DFT results

ZrBr4 (space group Cmmm) | r²SCAN+rVV10 | average volume per atom: 31.4 Å³ per atom
Cs2NaPS4 (space group C2) | r²SCAN+rVV10 | average volume per atom: 31.8 Å³ per atom
AuGa2 (space group Fm-3m) | DFT-r2SCAN | average volume per atom: 18.9 Å³ per atom [expt.: volume 18.57 Å³/atom (diffraction)]
KAg2P (space group P4/nmm) | r²SCAN+rVV10 | average volume per atom: 25.2 Å³ per atom
Hg3O2Cl2 (space group I213) | DFT-r2SCAN | average volume per atom: 23.5 Å³ per atom [expt.: Hg3O2Cl2 (P21/c): volume 19.60 Å³/atom (diffraction)]
Cs2Te·3H2O (space group P3m1) | DFT-r2SCAN | average volume per atom: 19.2 Å³ per atom
CdGeP2 (space group Pna21) | DFT-r2SCAN | average volume per atom: 22.5 Å³ per atom [expt.: CdGeP2 (I-42d): volume 22.15 Å³/atom (diffraction)]
TaIrAl2 (space group Fm-3m) | DFT-r2SCAN | average volume per atom: 15.0 Å³ per atom
Tl2Te (space group P63/mmc) | HSE06+D3 | average volume per atom: 34.8 Å³ per atom [expt.: Tl2Te (C2/c): volume 32.68 Å³/atom (293 K, diffraction)]
PdTh2Te6 (space group Pm) | r²SCAN+rVV10 | average volume per atom: 31.6 Å³ per atom
RbInH2 (space group Cmcm) | DFT-r2SCAN | average volume per atom: 23.8 Å³ per atom
Sr2SmTaO6 (space group P21/c) | DFT-r2SCAN | average volume per atom: 14.5 Å³ per atom
Cd5Se4I2 (space group P-3m1) | optB86b-vdW | average volume per atom: 31.6 Å³ per atom
Na2PtTe2 (space group Immm) | r²SCAN+rVV10 | average volume per atom: 26.9 Å³ per atom
NbNiIn (space group F-43m) | r²SCAN+rVV10 | average volume per atom: 17.5 Å³ per atom
BiMgO(BO3) (space group Pnma) | r²SCAN+rVV10 | average volume per atom: 11.2 Å³ per atom
ordered Hg0.5Zn0.5BeTe2 (space group I-4) | r²SCAN+rVV10 | average volume per atom: 26.4 Å³ per atom
ScVO4 (space group P2/c) | r²SCAN+rVV10 | average volume per atom: 10.1 Å³ per atom [expt.: ScVO4 (I41/amd): volume 11.79 Å³/atom (296 K, diffraction)]
ZrPtSn (space group F-43m) | DFT-r2SCAN | average volume per atom: 21.6 Å³ per atom
SnPO3F (space group Cc) | DFT-r2SCAN | average volume per atom: 17.0 Å³ per atom [expt.: SnPO3F (P21/c): volume 14.88 Å³/atom (diffraction)]
Ca2PdBr6 (space group C2/m) | r²SCAN+rVV10 | average volume per atom: 29.7 Å³ per atom
(PCl4)(TeCl5) (space group P4/n) | r²SCAN+D4 | average volume per atom: 29.1 Å³ per atom [expt.: (PCl4)(TeCl5) (Ima2): volume 28.65 Å³/atom (diffraction)]
TiRe2Al (space group Fm-3m) | BEEF-vdW | average volume per atom: 14.8 Å³ per atom
YPI (space group C2/m) | rev-vdW-DF2 | average volume per atom: 31.3 Å³ per atom
Bi2ThO5 (space group C2/m) | DFT-r2SCAN | average volume per atom: 16.5 Å³ per atom
CsCoTi2O6 (space group P-31m) | DFT-r2SCAN | average volume per atom: 15.7 Å³ per atom
KThSe4 (space group Cmmm) | DFT-PBEsol | average volume per atom: 29.6 Å³ per atom
LiVPO4 (space group P4122) | DFT-r2SCAN | average volume per atom: 9.2 Å³ per atom
BaAu2H2 (space group P-6m2) | DFT-r2SCAN | average volume per atom: 19.5 Å³ per atom
GaMoO4 (space group C2/m) | r²SCAN+D4 | average volume per atom: 10.3 Å³ per atom
LiCrO2 (space group P4/mmm) | r²SCAN+U | average volume per atom: 8.2 Å³ per atom [expt.: LiCrO2 (R-3m): volume 8.76 Å³/atom (diffraction)]
Ca2Pd2Au (space group Immm) | DFT-r2SCAN | average volume per atom: 21.6 Å³ per atom